{"compound": "wurtzite zinc telluride", "space_group": "P6₃mc", "method": "PBE", "volume [Å³ per atom]": 29.3, "observed": "volume 27.59 Å³/atom (diffraction)"}
{"compound": "intermetallic TiMo₆", "space_group": "Fmmm", "method": "SevenNet-l3i5 (machine-learned potential)", "volume [Å³ per atom]": 16.0}
{"compound": "ordered Ba₀.₅Sr₀.₅TiO₃", "space_group": "Pmm2", "system": "at 9 gigapascals", "method": "PET-OMAD-S+D3(BJ) (machine-learned potential)", "volume [Å³ per atom]": 11.4}
{"compound": "PbSi", "space_group": "Fm3̄m", "method": "PBE", "volume [Å³ per atom]": 25.2}
{"compound": "chalcopyrite CGSe", "space_group": "I4̄2d", "method": "PBE", "volume [Å³ per atom]": 23.4, "observed": "volume 21.76 Å³/atom (293 K, diffraction)"}
{"compound": "titanium(IV) oxide(B)", "method": "PET-MAD-S 1.6 (machine-learned potential)", "volume [Å³ per atom]": 11.9, "observed": "TiO2 (P42/mnm): volume 10.41 Å³/atom (diffraction)"}
{"compound": "ordered Ge₀.₅Si₂.₅N₄", "space_group": "I4̄", "system": "-2% uniaxial deformation along [110]", "method": "PET-MAD-S 1.6 (machine-learned potential)", "volume [Å³ per atom]": 9.7}
{"compound": "iron nickel phosphide (Fe₃NiP₄)", "space_group": "Pm", "system": "+1.5% uniaxial deformation along [100]", "method": "optB88-vdW", "volume [Å³ per atom]": 11.9}